Simulation summary

Compound & Space group & Case & Method & Remark & Result & experiment \\
\hline
Ta2Si3C5 & P3m1, #156 & - & MACE-MPA-0 (machine-learned potential) & - & atomic volume 11.9 Å^3/atom & - \\
In2AlP2As & Imm2, #44 & -3% uniaxial strain along [010] & MACE-MPA-0 (machine-learned potential) & - & atomic volume 25.1 Å^3/atom & - \\
PtNi7Si8 & Cm, #8 & - & PBE & - & atomic volume 12.6 Å^3/atom & - \\
ZrTiSi2 & Pmmm, #47 & at 4 GPa & r2SCAN+rVV10 & - & near-Fermi-level density of states (DOS, window half-width ≈ 0.2 eV) 0.442 states/eV per atom; average electron speed at the Fermi level 5.360 10⁵ m/s & - \\
PdTeSe & P21/c & - & PBE & - & near-Fermi-level density of states (DOS, window half-width ≈ 0.4 eV) 0.561 states/eV per atom & - \\
Pt2Ni3Cu5 & C2/m, #12 & +3% uniaxial strain along [100], other dimensions held & PET-OMat-S (machine-learned potential) & - & energy relative to the unstrained structure 9.895 meV/atom; uniaxial stress (tension positive) 8.145 GPa & - \\
BeBrCl & Ima2, #46 & +2% uniaxial strain along [001] & r2SCAN+D3(BJ) & - & calculated smallest direct gap 6.467 eV & - \\
PtPdGeSi & Pmn21 & - & revPBE & - & near-Fermi-level density of states (DOS, window half-width ≈ 0.2 eV) 0.230 states/eV per atom & - \\
SnGeSi2O8 & Pmmm, #47 & +3% biaxial strain in the (001) plane & rigid-ion Morse (force field) & - & atomic volume 9.9 Å^3/atom & - \\
AlTaO4 & P-4m2 & at 2.5 GPa & PBEsol & - & lattice constant a 3.376 Å; cell length c 5.075 Å; density ρ 7.805 g/cm³; average nearest-neighbor distance 1.907 Å & AlTaO4 (alumotantite, Pbcn) at ambient pressure: density = 7.47 g/cm³ \\
Al3P2As & Imm2, #44 & +2.4% biaxial strain in the (001) plane, other dimensions held & PBE & - & calculated smallest direct gap 1.701 eV & - \\
orthorhombic CrVO4 & Cmcm & - & PBE+U & - & atomic volume 12.3 Å^3/atom & volume = 11.38 Å³/atom (diffraction) \\
MnCoNi6 & Pmm2 & +2% uniaxial strain along [010] & MACE-MPA-0 (machine-learned potential) & - & atomic volume 11.3 Å^3/atom & - \\
LiAlZr2O6 & Pmm2, #25 & - & GW (G0W0@PBE) & - & calculated VBM–CBM gap 3.56 eV & - \\
Cu2WS2Se2 & - & sheet, +1.6% biaxial strain in its plane & PW91 & doubtful & IP 5.54 eV & - \\
Al2SbAs & P-4m2 & - & LDA & - & electron effective mass m* 0.13 m_e & - \\
ScBa2TaO6 & Amm2, #38 & - & r2SCAN & - & atomic volume 14.1 Å^3/atom & - \\
wurtzite AlP & P63mc & - & PBEsol & - & atomic volume 20.4 Å^3/atom & - \\
Hf2Ta3C5 & C2/m & - & r2SCAN & - & near-Fermi-level density of states (DOS, window half-width ≈ 0.2 eV) 0.247 states/eV per atom & - \\
SmNiFeSn2 & I-4m2, #119 & at 4 GPa & PBEsol & - & atomic volume 19.4 Å^3/atom & - \\
L12 PtNi3 & Pm-3m, #221 & on the lattice of PtCu3 & PBEsol & - & magnetization M 0.63 μ_B/atom & unstrained PtNi3 (Cu3Au type (L1_2), ordered, Pm-3m): saturation moment per atom = 0.38 μB (annealed, ordered; extrapolated to 0 K) \\
Zr2N2O & I4/mmm, #139 & - & PBE & - & atomic volume 18.1 Å^3/atom & - \\
SiGe & Pm & +0.8% uniaxial strain along [010] & PBE & - & longest Si bond length in the first coordination shell 2.453 Å; average transverse strain -0.132 % & - \\
CaHgBr3 & R3c & - & PBEsol & - & formation energy -1.34 eV/atom & - \\
LuInAsCl & - & 2D form & r2SCAN+D4 & doubtful & electron affinity 3.02 eV & - \\
GaAl2P3 & P3m1, #156 & -2.4% biaxial strain in the (0001) plane & PBEsol+D3 & - & electron effective mass m* 0.32 m_e & - \\
GdIr4As6 & C2/c, #15 & - & PBE+U & - & formation energy -0.39 eV/atom & - \\
CuAu-ordered Ga2AsSb & P-4m2 & on the lattice of Ga2PSb & PET-OMat-S (machine-learned potential) & - & C44 42.96 GPa & - \\
PdCd2Zn & Pmm2, #25 & - & MACE-MPA-0 (machine-learned potential) & - & formation energy -0.22 eV/atom & - \\
Zr4Al2CN & P-3m1 & - & PET-OMAD-S (machine-learned potential) & - & softest optical mode frequency at q = 0 (negative if unstable) 67.67 cm^-1 & - \\
Mo2SeTe3 & - & 2D form, -1% uniaxial strain along a shortest lattice vector & r2SCAN & doubtful & electron affinity 4.00 eV & - \\
Sr3CaNb2O9 & P-3m1, #164 & - & PBE & - & softest optical mode frequency at q = 0 (negative if unstable) -157.5 cm^-1 & - \\